crystal; symmetry; system; method; remark; result; measured
tetragonal SrHfO3; -; -; DFT-PBEsol; -; atomic volume 13.5 Å³ per atom; -
MoReS2Se2; Cm, no. 8; -2.4% uniaxial deformation along [010]; DFT (LDA); doubtful: the cells may differ in a second way, such as a distortion that only some of them made, so their differences needn't come from the stated change; density of states N(E) averaged over approximately EF ± 0.4 eV 0.399 states/eV per atom; -
AgCuIn; Imma, no. 74; -; r²SCAN+rVV10; doubtful: it includes the strain energy of another functional's geometry; ΔEf 0.05 eV atom⁻¹; -
Mn4Nb2O9; P-3c1; -; DFT (r2SCAN); -; calculated band gap on the k-point mesh, which may exceed the true gap (0 if below 0.1 eV) 2.01 eV; -
LaLuO3; P3m1, no. 156; ε_biax = -0.75% in the (0001) plane; PBE+D3(BJ); -; "energy relative to the unstrained structure 1.426 meV atom⁻¹; average in-plane stress (tensile positive) -2.062 GPa"; -
Li2AgSn; Fm-3m, no. 225; -; RPBE; -; "elastic stiffness coefficient c44 39.06 GPa; Poisson's ratio νH in the Hill approximation 0.287"; -
Y2Re4SiGeC2; Amm2, no. 38; ε_biax = -1.2% in the (001) plane; DFT (r2SCAN); -; "energy relative to the unstrained structure 4.969 meV atom⁻¹; average in-plane stress (tensile positive) -4.060 GPa"; -
HfZrN2; P-6m2, no. 187; -; DFT-PBEsol; -; "density of states N(E) averaged over approximately EF ± 0.2 eV 0.260 states/eV per atom; Hill shear modulus 163.9 GPa; Young's modulus E in the Hill approximation 409.4 GPa; elastic stiffness coefficient c11 523.8 GPa; elastic stiffness coefficient c12 150.5 GPa; elastic stiffness coefficient c13 134.3 GPa"; -
layered LiNiO2; R-3m; -; PW91; -; magnetization M 0.25 μB/atom; -
MgZnTe2; P-4m2, no. 115; ε_biax = +1.6% in the (110) plane; PET-OMAD-S (machine-learned potential); -; "energy relative to the unstrained structure 2.231 meV atom⁻¹; average in-plane stress (tensile positive) 0.725 GPa"; -
Y2MoN2O2; P-6m2, no. 187; P = 2.5 GPa; DFT (r2SCAN); -; calculated band gap 0.00 eV; -
InB5N5Sb; P3m1, no. 156; -; DFT (LDA); doubtful: it includes the strain energy of another functional's geometry; ΔEf -0.39 eV atom⁻¹; -
CuNbO3; Cc; -; DFT (r2SCAN); -; calculated min. direct gap 1.090 eV; CuNbO3 (C2/m): smallest direct gap 2.09 eV (powder, diffuse reflectance)
InGa2P3; P3m1, no. 156; P = 1.5 GPa; DFT-PBEsol; -; "lattice constant a 3.919 Å; unit cell dimension c 9.653 Å; volumetric mass density 4.489 g/cc; average nearest-neighbor distance 2.366 Å; average P-site bond length (4 nearest neighbors) 2.406 Å"; -
Ge4SSe3; Pm; +1% uniaxial strain along [010], other dimensions held; rev-vdW-DF2; -; "energy relative to the unstrained structure 0.536 meV atom⁻¹; uniaxial tensile stress (negative in compression) 0.865 GPa"; -
Ti4AlSiC2; Pm, no. 6; P = 5 GPa; DFT (r2SCAN); -; density of states N(E) averaged over approximately EF ± 0.2 eV 0.381 states/eV per atom; -
CaPd5; P6/mmm; +2.25% shear strain between [11-20] and [0001]; rVV10; -; calculated band gap 0.00 eV; -
TiCrC2; P4/mmm; -; DFT-PBEsol; doubtful; ΔEf -0.37 eV atom⁻¹; -
CaPbZr2O6; Amm2, no. 38; P = 16 GPa; SCAN; -; calculated min. direct gap 3.296 eV; -
MgAg2SiS4; P1, no. 1; -; r²SCAN+D4; doubtful: it includes the strain energy of another functional's geometry; energy relative to the ordered I-4 structure 27.39 meV atom⁻¹; -
Ag2S; Fm-3m; -; PET-OMat-S+D3(BJ) (machine-learned potential); -; atomic volume 19.2 Å³ per atom; Ag2S (P21/c): volume 18.90 Å³/atom (diffraction)
GaAl5Sb3As3; P3m1, no. 156; -; DFT-PBEsol; -; atomic volume 26.0 Å³ per atom; -
CdZnSSe; P3m1, no. 156; ε_biax = +1.2% in the (0001) plane; DFT (r2SCAN); -; calculated band gap 1.59 eV; Cd0.5Zn0.5S0.5Se0.5 (wurtzite, P63mc): band gap 2.45 eV (film, 300 K, optical transmission)
CdPbS2; P4/mmm, no. 123; P = 4 GPa; DFT-PBEsol; -; calculated band gap 0.00 eV; -
PbSiO4; Cmmm; on the lattice of HfSiO4; DFT-PBEsol; without LO-TO splitting; ω_max(Γ) 848 cm-1; -
Zn6AlBi; R-3m, no. 166; -; DFT-PBE; -; density of states N(E) averaged over approximately EF ± 0.2 eV 0.357 states/eV per atom; -
Hg2SeTe; P-4m2; +5.4% shear strain between [110] and [001]; PET-OMat-S+D3(BJ) (machine-learned potential); -; lowest optical phonon frequency at Γ (imaginary shown as negative) 11.66 cm-1; -
Hg6S2Se3Te; P3m1, no. 156; ε_biax = +2% in the (0001) plane; DFT (LDA); -; atomic volume 28.2 Å³ per atom; -
Ru2CoNiSi8; P4mm, no. 99; P = 12 GPa; SCAN; -; density of states N(E) averaged over approximately EF ± 0.4 eV 0.350 states/eV per atom; -
TiMo3N4; P2/m; -; MACE-MPA-0 (machine-learned potential); -; B0 372 GPa; -
GeTe; -; sheet, -1.5% biaxial strain in its plane; DFT-PBEsol; -; electron affinity χ 3.51 eV; -
TlGaTi2S6; Pmm2, no. 25; -1.5% uniaxial deformation along [100]; DFT-PBEsol; -; "lattice constant a 4.712 Å; cell parameter along the b axis 9.370 Å; unit cell dimension c 5.233 Å; volumetric mass density 4.040 g/cc; average nearest-neighbor distance 2.325 Å; min. Ti–1NN distance 2.123 Å"; -